Computed values

* LaHf2Hg3In6 (C2/m): r2SCAN (remark: without LO-TO splitting) ω_max(Γ) 183 cm⁻¹
* BaAg2Ge2 (I4/mmm): PBEsol enthalpy of formation -0.38 eV atom⁻¹
* Na2MgSiS4 (I-42m): r2SCAN lattice parameter a 7.193 Å, lattice constant c 6.246 Å, density 2.329 g/cc, mean NN distance 2.395 Å, mean Na–neighbor distance (14 nearest neighbors) 3.251 Å
* Fe2CuAl3 (P4/mmm): PET-OMat-S (machine-learned potential) (remark: without LO-TO splitting) ω_max(Γ) 362 cm⁻¹
* TiFeNiAl (F-43m), under biaxial strain of +3% in the (001) plane: HSE06 (remark: doubtful) electronic DOS in a window of about ±0.2 eV centered on the Fermi energy 0.242 states/eV per atom, spin polarisation in the vicinity of the Fermi level 82.87 %, largest local magnetic moment (spin contribution) 1.744 Bohr magnetons
* La6IrO12 (R-3), +2.4% uniaxial strain along [0001], other dimensions held: HSE06 lowest q = 0 optical phonon frequency ν_opt (minus sign if imaginary) 80.55 cm⁻¹
* B2PAs (I-42d): PBE0-1/3 computed lowest direct bandgap 3.200 eV
* 3R-WS2, +1.2% shear deformation between [11-20] and [1-100]: PET-OMat-S+D3(BJ) (machine-learned potential) (remark: without LO-TO splitting) ω_max(Γ) 425 cm⁻¹ [observed: unstrained WS2 (P63/mmc): highest zone-centre phonon 438.3 cm⁻¹ (powder, 300 K, infrared reflectance)]